- tetragonal SrLaF5 (P4/mmm, #123): PBEsol orientationally averaged effective hole mass (harmonic average) 2.393 m_e
- trigonal GaAl2Sb3 (P3m1, #156): r²SCAN atomic volume 29.3 Å³/atom
- trigonal PbHg3SSe3 (P3m1, #156), (0001) plane strained biaxially by -4.5%, remaining dimensions unchanged: PBEsol energy difference ΔE with respect to the unstrained lattice 42.01 meV/atom, mean biaxial stress (tension positive) -5.366 GPa
- CsCl-type iron monoaluminide, [110] axis strained uniaxially by +2%: MEAM (force field) atomic volume 12.5 Å³/atom [measured: unstrained FeAl (Pm-3m): volume 12.32 Å³/atom (diffraction)]